Bi1 La1 Mg2 O6 (R3), R3 atomic arrangement with 100% mixed pairs
functional: HSE06 hybrid DFT
lattice parameter a: 5.481 angstrom
lattice parameter c: 14.51 angstrom
calculated density: 6.500 g/cm³
nearest-neighbor distance averaged over all atoms: 2.083 angstrom

rutile (titanium dioxide)
functional: GW (G0W0@HSE06)
calculated VBM–CBM gap: 3.62 eV
measured: band gap 3.0 eV (rutile, bulk)

ordered BaS₀.₂Se₀.₈ (Immm)
functional: r2SCAN meta-GGA
remark: doubtful
electron effective mass m*: 0.43 m0

Ag1 C2 Cs1 (P4₂/mmc)
functional: GW (G0W0@r²SCAN)
calculated VBM–CBM gap: 4.23 eV

Pd12InSn2 (I4/m)
functional: PET-OMAD-S (machine-learned potential)
bulk modulus B0: 173 GPa

ilmenite cadmium metastannate (R3̄), +2.4% [11̄00] uniaxial strain
functional: DFT (PBEsol)
electron effective mass m*: 0.16 m0

C₆H₄ClNO₂ (P1̄), under 1.5 GPa pressure
functional: rVV10
remark: doubtful: two programs disagree under rVV10
hole effective mass (harmonic mean over directions): 2.841 m0

AmAs (R-3m)
functional: r2SCAN meta-GGA
remark: not the ground state
formation energy from the elements: -1.31 eV/atom

HfTaNbWC4 (Cm), -1% uniaxial strain along [001]
functional: r2SCAN meta-GGA
electronic DOS in a window of about ±0.2 eV centered on the Fermi energy: 0.295 states/eV per atom
strain energy per atom: 1.805 meV per atom
uniaxial stress (tension positive): -5.158 GPa

Pb6 S5 (C2/m)
functional: TM
remark: doubtful: it includes the strain energy of another functional's geometry
formation energy from the elements: -0.45 eV/atom

Pt2Mo-type VNi2 (Immm), +3% shear strain between [010] and [100]
functional: DFT (PBEsol)
electronic DOS in a window of about ±0.2 eV centered on the Fermi energy: 0.857 states/eV per atom
average Fermi velocity: 3.491 10⁵ m/s
strain energy per atom: 4.544 meV per atom
shear stress component: 4.408 GPa

Sb3Se4 (R-3m), -2.4% uniaxial strain along [11-20]
functional: rev-vdW-DF2
volume: 27.1 Å³ per atom

zinc polonide (F4̄3m)
functional: DFT (PBEsol)
Hill shear modulus: 18.64 GPa
VRH Young's modulus: 48.82 GPa
elastic tensor component C11: 58.53 GPa
elastic tensor component C12: 34.76 GPa
elastic tensor component C44: 25.21 GPa
Hill-averaged Poisson ratio: 0.309

YSnGe (P63/mmc)
functional: PET-OMAD-S (machine-learned potential)
formation energy from the elements: -0.43 eV/atom

Co4N (Pm-3m), at 4 GPa
functional: vdW-DF2
reflectance R at λ = 589 nm: 56.81 %
refractive index n (λ = 589 nm): 2.547
k (589 nm): 3.318
refractive index n (λ = 193 nm): 0.945
k (193 nm): 1.816

Bi2 O6 U1 (P3̄m1), (0001) plane strained biaxially by +2%
functional: DFT (PBEsol)
lowest optical phonon frequency at Γ (imaginary shown as negative): 64.20 cm⁻¹
average high-frequency dielectric constant: 7.809
n_avg (long-wavelength limit, mean over directions): 2.794
birefringence Δn (ne − no): -0.061

Br2 Cs1 H1 (I4/mcm)
functional: r2SCAN meta-GGA
bulk modulus B0: 11 GPa

Br1 O6 Rh1 Sr1 (P312)
functional: r2SCAN meta-GGA
hole effective mass (harmonic mean over directions): 1.956 m0

Ga1 Se2 (P1)
functional: DD-r²SCANH
calculated VBM–CBM gap: 1.53 eV

Ag1 Pb1 Zr1 (I4/mmm)
functional: r2SCAN meta-GGA
formation energy from the elements: -0.14 eV/atom

Ni1 Si2 Ta1 (Cmcm)
functional: r2SCAN meta-GGA
formation energy from the elements: -0.31 eV/atom

Ga5 In2 P7 (R3m)
functional: DFT (PBEsol)
volume: 21.6 Å³ per atom

Pt1 S8 Zr3 (P3̄m1)
functional: rev-vdW-DF2
volume: 21.4 Å³ per atom

Cl6 Ge2 Pb1 (C2/m)
functional: r²SCAN+rVV10
hole effective mass (harmonic mean over directions): 2.546 m0

Au1 Ru1 Sc2 (P4/mmm)
functional: DFT (PBEsol)
remark: doubtful
ΔE vs. Fm3̄m order: -64.90 meV per atom

Cu1 Ni4 Pt5 (P4/mmm)
functional: DFT-LDA
net spin moment: 0.14 μ_B/atom

In1 O3 P1 (Pnma)
functional: DFT (PBEsol)
polycrystalline shear wave velocity: 3.133 km s⁻¹
θD^el: 453.5 K

Al4 Lu1 Nb2 (I4/mmm), (001) plane strained biaxially by +3%
functional: r2SCAN meta-GGA
lattice parameter a: 7.031 angstrom
lattice parameter c: 5.336 angstrom
calculated density: 5.902 g/cm³
nearest-neighbor distance averaged over all atoms: 2.753 angstrom
shortest Lu–X distance (X in the first shell): 3.047 angstrom
longest Lu bond length in the first coordination shell: 3.760 angstrom

Au3 In1 (Pmmn)
functional: DFT (PBEsol)
volume: 17.9 Å³ per atom
measured: volume 17.98 Å³/atom (diffraction)

C₂H₈Cl₂N₄O₂Zn (P1̄)
functional: optB88-vdW
calculated VBM–CBM gap: 4.78 eV

KCoGaF6 (P312)
functional: PET-OMat-S (machine-learned potential)
lowest optical phonon frequency at Γ (imaginary shown as negative): 100.6 cm⁻¹

ScAuAg (P4/mmm)
functional: HSE12s
electronic DOS in a window of about ±0.2 eV centered on the Fermi energy: 0.299 states/eV per atom